DFT results

We ran r2SCAN+D3(BJ) on cadmoselite (CdSe) and found that its elastic constant C33 is 83.59 GPa, its elastic constant C44 is 12.38 GPa, its Poisson's ratio (Hill average) is 0.377, its longitudinal speed of sound in a polycrystal is 3.607 km/s, its transverse speed of sound in a polycrystal is 1.601 km/s and its elastic Debye temperature is 176.3 K. As measured, it has a C33 of 84.3 GPa, a C44 of 13.2 GPa, a Poisson's ratio of 0.37, a longitudinal speed of sound of 3.63 km/s, a transverse speed of sound of 1.59 km/s and a Debye temperature of 181 K. When tetragonal B₂NAs (P4̄m2) is calculated with DFT (r2SCAN), the elastic constant C33 is 461.0 GPa, the elastic constant C44 is 193.8 GPa, the Poisson's ratio (Hill average) is 0.159, the Vickers hardness (empirical estimate) is 27.55 GPa, the longitudinal speed of sound in a polycrystal is 9.686 km/s and the transverse speed of sound in a polycrystal is 6.170 km/s. When trigonal SnTiS₄ (P3̄m1) is calculated with PBE+D3(BJ), the elastic constant C33 is 38.97 GPa and the elastic constant C44 is 11.72 GPa. We ran PBE+D4 on hexagonal InTe (P6₃/mmc) (at 2 GPa) and found that its elastic constant C33 is 63.27 GPa and its elastic constant C44 is 12.76 GPa. When tetragonal Ge₃C (P4̄m2) is calculated with DFT (r2SCAN), the elastic constant C33 is 199.7 GPa, the elastic constant C44 is 93.38 GPa, the Vickers hardness (empirical estimate) is 11.45 GPa, the longitudinal speed of sound in a polycrystal is 6.046 km/s, the transverse speed of sound in a polycrystal is 3.670 km/s and the elastic Debye temperature is 470.0 K. When rhombohedral NbTaNa₂O₆ (R3) is calculated with DFT (PBE), the elastic constant C33 is 198.5 GPa, the elastic constant C44 is 45.99 GPa, the Poisson's ratio (Hill average) is 0.282, the longitudinal speed of sound in a polycrystal is 5.819 km/s, the transverse speed of sound in a polycrystal is 3.206 km/s and the elastic Debye temperature is 461.2 K. When rhombohedral GaAl₃H₁₂ (R3̄m) is calculated with DFT (r2SCAN), the elastic constant C33 is 93.18 GPa, the elastic constant C44 is 30.61 GPa, the Poisson's ratio (Hill average) is 0.150, the longitudinal speed of sound in a polycrystal is 7.511 km/s, the transverse speed of sound in a polycrystal is 4.818 km/s and the elastic Debye temperature is 697.2 K. We ran PBE+D3(BJ) on trigonal S (P3₂21) and found that its elastic constant C33 is 129.6 GPa, its elastic constant C44 is 16.01 GPa and its Poisson's ratio (Hill average) is 0.258. As measured, S (amorphous, glassy) has a Poisson's ratio of 0.379 (273 K). When tetragonal ZrO₂ (P4₂/nmc) is calculated with DFT (PBEsol), the elastic constant C33 is 307.0 GPa, the elastic constant C44 is 31.65 GPa and the Poisson's ratio (Hill average) is 0.326. Experiment gives ZrO2 (P42/nmc) a Poisson's ratio of 0.31 (tetragonal, TZP ceramic). We ran DFT (PBE) on trigonal AlInCu₂O₄ (P3̄m1) and found that its elastic constant C33 is 407.2 GPa, its elastic constant C44 is 25.46 GPa, its Poisson's ratio (Hill average) is 0.349, its longitudinal speed of sound in a polycrystal is 5.944 km/s, its transverse speed of sound in a polycrystal is 2.865 km/s and its elastic Debye temperature is 416.2 K. When hexagonal NbTa₄C₅ (P6̄m2) is calculated with DFT (r2SCAN), the elastic constant C33 is 773.9 GPa, the elastic constant C44 is 66.78 GPa, the Poisson's ratio (Hill average) is 0.307, the longitudinal speed of sound in a polycrystal is 6.142 km/s, the transverse speed of sound in a polycrystal is 3.243 km/s and the elastic Debye temperature is 477.9 K. We ran DFT (PBEsol) on Al4InN5 (R-3m) and found that its elastic constant C33 is 585.3 GPa, its elastic constant C44 is 157.2 GPa, its Poisson's ratio (Hill average) is 0.204, its longitudinal speed of sound in a polycrystal is 9.481 km/s, its transverse speed of sound in a polycrystal is 5.779 km/s and its elastic Debye temperature is 909.4 K. We ran PBE+D3(BJ) on trigonal Nb₂ZrSnS₈ (P3m1) and found that its elastic constant C33 is 48.61 GPa and its elastic constant C44 is 15.58 GPa. We ran DFT (PBEsol) on tetragonal AlLiSi (P4/nmm) and found that its elastic constant C33 is 82.08 GPa, its elastic constant C44 is 21.10 GPa, its Poisson's ratio (Hill average) is 0.292, its longitudinal speed of sound in a polycrystal is 6.217 km/s, its transverse speed of sound in a polycrystal is 3.372 km/s and its elastic Debye temperature is 431.9 K. We ran DFT (PBE) on trigonal AlGaAs₂ (P3m1) and found that its elastic constant C33 is 137.3 GPa, its elastic constant C44 is 31.61 GPa, its Poisson's ratio (Hill average) is 0.247, its Vickers hardness (empirical estimate) is 5.840 GPa, its longitudinal speed of sound in a polycrystal is 5.177 km/s and its transverse speed of sound in a polycrystal is 3.002 km/s. When hexagonal Sr₃BAsO₃ (P6₃/mmc) is calculated with DFT (PBE), the elastic constant C33 is 74.91 GPa and the elastic constant C44 is 30.71 GPa. When alpha-PbO (P4/nmm) is calculated with PBE+D3(BJ), the elastic constant C33 is 22.52 GPa, the elastic constant C44 is 16.97 GPa, the Poisson's ratio (Hill average) is 0.331 and the hole mass (harmonic mean over directions) is 2.632 m_e. We ran PW91 on tetragonal In₂Ba₃O₅Cl₂ (I4/mmm) and found that its elastic constant C33 is 78.03 GPa, its elastic constant C44 is 22.71 GPa, its Poisson's ratio (Hill average) is 0.300, its longitudinal speed of sound in a polycrystal is 4.295 km/s, its transverse speed of sound in a polycrystal is 2.295 km/s and its elastic Debye temperature is 282.6 K. When wurtzite ZnTe (P6₃mc) is calculated with PBEsol+D3(BJ), the elastic constant C33 is 102.3 GPa, the elastic constant C44 is 16.64 GPa, the Poisson's ratio (Hill average) is 0.341, the longitudinal speed of sound in a polycrystal is 3.821 km/s, the transverse speed of sound in a polycrystal is 1.877 km/s and the elastic Debye temperature is 209.1 K. As measured, ZnTe (F-43m) has a Poisson's ratio of 0.31, a longitudinal speed of sound of 3.8 km/s (298 K) and a Debye temperature of 220 K (from elastic constants, from measured elastic constants). When tetragonal GaSc₃N₄ (P4/mmm) is calculated with DFT (PBE), the elastic constant C33 is 345.3 GPa, the elastic constant C44 is 153.4 GPa, the Poisson's ratio (Hill average) is 0.211, the longitudinal speed of sound in a polycrystal is 8.884 km/s, the transverse speed of sound in a polycrystal is 5.376 km/s and the elastic Debye temperature is 791.0 K. We ran DFT (PBEsol) on rhombohedral Ag₁₇La₂ (R3̄m) and found that its elastic constant C33 is 158.7 GPa, its elastic constant C44 is 21.42 GPa, its Poisson's ratio (Hill average) is 0.371, its longitudinal speed of sound in a polycrystal is 3.769 km/s, its transverse speed of sound in a polycrystal is 1.705 km/s and its elastic Debye temperature is 214.2 K. When rhombohedral Ge₃Si₃N₈ (R3) is calculated with DFT (PBE), the elastic constant C33 is 451.8 GPa, the elastic constant C44 is 107.0 GPa, the Poisson's ratio (Hill average) is 0.264, the Vickers hardness (empirical estimate) is 18.44 GPa, the longitudinal speed of sound in a polycrystal is 9.084 km/s and the transverse speed of sound in a polycrystal is 5.146 km/s. We ran DFT (PBEsol) on TiO2 (P42/mnm) (on the lattice of ZrO2) and found that its elastic constant C33 is 214.5 GPa, its elastic constant C44 is 70.95 GPa, its Poisson's ratio (Hill average) is 0.093, its longitudinal speed of sound in a polycrystal is 5.962 km/s, its transverse speed of sound in a polycrystal is 3.995 km/s and its elastic Debye temperature is 556.4 K. When unstrained TiO2 (phase not stated) is measured, the longitudinal speed of sound is 9.26 km/s (298 K), the transverse speed of sound is 5.15 km/s (isotropic average) and the Debye temperature is 760 K (calorimetric, low-temperature limit). When unstrained TiO2 (rutile, P42/mnm) is measured, the Poisson's ratio is 0.27 (isotropic average). When hexagonal CuCaSi (P6̄2m) is calculated with DFT (PBEsol), the elastic constant C33 is 151.3 GPa, the elastic constant C44 is 63.16 GPa, the Poisson's ratio (Hill average) is 0.255, the longitudinal speed of sound in a polycrystal is 5.807 km/s, the transverse speed of sound in a polycrystal is 3.329 km/s and the elastic Debye temperature is 421.6 K.